First-principles data

rSCAN gives the (010) surface of HfTiO4 (P21212) (5.1 Å film) (remark: doubtful: it includes the strain energy of another functional's geometry) a γ<sub>surf</sub> of 1.32 J m-2.
PBEsol predicts that V<sub>2</sub>CAs (P6<sub>3</sub>/mmc, no. 194) has a density of states within about 0.2 eV of the Fermi energy of 0.604 states/eV per atom.
PET-MAD-S 1.6 (machine-learned potential) predicts that GeCSi<sub>6</sub> (Cm, no. 8) has a mixing energy relative to GeSi<sub>3</sub> and CSi<sub>3</sub> in the C2/m structure of -6.192 meV atom⁻¹.
PET-OMAD-S (machine-learned potential) gives Ta<sub>2</sub>Nb<sub>2</sub>C<sub>3</sub> (R3m, no. 160) a G<sub>VRH</sub> of 63.23 GPa, an isotropic Young's modulus in the Voigt–Reuss–Hill (VRH) scheme of 174.8 GPa, a C11 of 420.1 GPa, a C12 of 146.6 GPa, a C13 of 173.8 GPa and a C33 of 407.2 GPa.
LDA gives PbTiCl3I3 (P3) a volume of 32.0 Å^3/atom.
PBEsol predicts that the point defect Cl<sub>S</sub> in ZrSiS (P4/nmm, no. 129) (substituted fraction x = 1/8) (remark: doubtful: it includes the strain energy of another functional's geometry) has a substitution energy of 0.85 eV.
Experimentally, BiSCl (Pnma) has a = 7.751, b = 3.995, c = 9.992 Å (diffraction, on the paper's own axes). r2SCAN+D3(BJ) predicts that demicheleite-(Cl) (BiSCl) has an a-axis length of 7.808 Å, a b lattice parameter of 3.989 Å and a lattice parameter c of 9.919 Å.
MACE-MPA-0 (machine-learned potential) gives the ReCoP(010) surface (Pnma, no. 62) (7.6 Å thick) a γ<sub>surf</sub> of 2.39 J m-2.
RPBE predicts that a (100)-oriented CoFeTe2 surface (Imm2, no. 44) (9.8 Å film) (remark: doubtful) has an electron work function of 4.07 eV.
r2SCAN predicts that the In<sub>2</sub>GaAs<sub>2</sub>Sb(100) surface (Imm2, no. 44) (8.6 Å thick) has a γ<sub>surf</sub> of 0.54 J m-2.
Experiment gives CdS (phase not stated) an ionisation energy of 6.7 eV (single crystal, (110) face, 1x1 surface). HSE06 gives the (110) surface of zinc-blende CdS (F-43m) (8.2 Å film) a valence band maximum below the vacuum level of 6.61 eV.
MACE-MPA-0 (machine-learned potential) gives PdPtGe (Pm, no. 6) a G<sub>VRH</sub> of 38.51 GPa, an isotropic Young's modulus in the Voigt–Reuss–Hill (VRH) scheme of 107.6 GPa and a Poisson's ratio (Hill) of 0.397.
PBE predicts that SrCu<sub>2</sub>N<sub>2</sub> (P2/m, no. 10) has a density of states within about 0.2 eV of the Fermi energy of 0.718 states/eV per atom.
PBEsol gives the point defect Sc<sub>i</sub>[0] in rock-salt ScP (32-atom simulation cell) a density of states within about 0.4 eV of the Fermi energy of 0.226 states/eV per atom.
RPBE predicts that Mg<sub>3</sub>ZnTe<sub>4</sub> (P-43m, no. 215) has a volume of 34.3 Å^3/atom.
PBEsol predicts that the point defect V<sub>Sr</sub>[0] in SrZn<sub>2</sub>P<sub>2</sub> (P-3m1, no. 164) (30-atom simulation cell) has a mean radial displacement of the defect's first coordination shell (positive outward) of 0.008 Å and a largest displacement of a host atom of 0.039 Å.
LDA predicts that the point defect Sb<sub>Te</sub> (site 3 of 3) in Mo<sub>2</sub>STe<sub>3</sub> (P3m1, no. 156) (Sb doping level: 16.7%) (remark: doubtful) has a total spin magnetic moment of the cell of 0.200 μ_B and a largest local magnetic moment (spin contribution) of 0.136 μ_B.
Measurements on Li7Sn2 (Cmmm) find a formation enthalpy of -366 kJ/mol (taking Li₁₃Sn₅'s enthalpy from a CALPHAD assessment, at 298 K, from hydrogen sorption equilibria). PBEsol gives Li<sub>7</sub>Sn<sub>2</sub> (Cmmm, no. 65) a ΔH<sub>f</sub> of -0.40 eV/atom.
PET-OMat-S (machine-learned potential) gives the Pt<sub>2</sub>S<sub>2</sub>SeTe(010) surface (Cm, no. 8) (7.5 Å thick) a γ<sub>surf</sub> of 0.89 J m-2.
PBEsol predicts that AgTa<sub>2</sub>Sb<sub>3</sub> (P-4m2, no. 115) has an a-axis length of 3.829 Å and a lattice parameter c of 8.330 Å.
PBEsol predicts that SiGe (C2/c, no. 15) has a volume of 21.4 Å^3/atom.
PBEsol gives a film, in (11-20) orientation, of CoPdNi (thickness ≈ 8 Å) a density of states within about 0.2 eV of the Fermi energy of 1.198 states/eV per atom, a spin polarisation in the vicinity of the Fermi level of -72.30 % and a largest local magnetic moment (spin contribution) of 1.999 μ_B.
LDA predicts that a film, in (001) orientation, of NaCl (thickness ≈ 14 Å) has a theoretical minimum direct energy gap of 5.065 eV.
PBE+D3 predicts that beta-Ge3N4 (P63/m) has a theoretical max. energy gap near E<sub>F</sub> of 1.897 eV and a theoretical gap between the highest occupied and lowest unoccupied levels of 1.897 eV.
PBEsol predicts that In<sub>2</sub>GaAl<sub>2</sub>As<sub>5</sub> (R3m, no. 160) has an a-axis length of 4.128 Å, a lattice parameter c of 50.66 Å, a calculated density of 4.851 g/cm3, a mean distance to the closest neighbouring atom of 2.488 Å and a smallest interatomic separation of 2.447 Å.
MACE-MPA-0 (machine-learned potential) gives the point defect Vac<sub>Si</sub>[0] (site 2 of 3) in V<sub>2</sub>Si<sub>3</sub>C<sub>5</sub> (P3m1, no. 156) (40-atom cell, chemical potentials of the pure elements) a formation energy E<sub>f</sub> of 5.34 eV.
PBE predicts that NbNiSi (F-43m) has an a-axis length of 5.668 Å, a calculated density of 6.553 g/cm3, a mean distance to the closest neighbouring atom of 2.454 Å and a smallest interatomic separation of 2.454 Å.
MACE-MPA-0 (machine-learned potential) predicts that a neutral As vacancy in InGaNAs (P3m1) (36-atom cell, from the pure elements) has a formation energy E<sub>f</sub> of 1.85 eV.
RPBE predicts that the Zn<sub>4</sub>S<sub>3</sub>Te(11-20) surface (P3m1, no. 156) (5.9 Å thick) has a valence band maximum below the vacuum level of 5.59 eV.
PBE gives the FeBiI(100) surface (Pmn2<sub>1</sub>, no. 31) (9.3 Å thick) a magnetic moment per atom of 0.75 μB/atom.
SevenNet-0 (machine-learned potential) predicts that Al<sub>3</sub>GaNAs<sub>3</sub> (Cm, no. 8) has a mixing energy relative to Ga<sub>4</sub>NAs<sub>3</sub> and Al<sub>4</sub>NAs<sub>3</sub> in the I-42m structure of -11.18 meV atom⁻¹.
optB88-vdW gives a nanosheet of Mo<sub>2</sub>S<sub>3</sub>Se (P2<sub>1</sub>/m, no. 11) (2-layer-thick film) an electron affinity of 4.22 eV.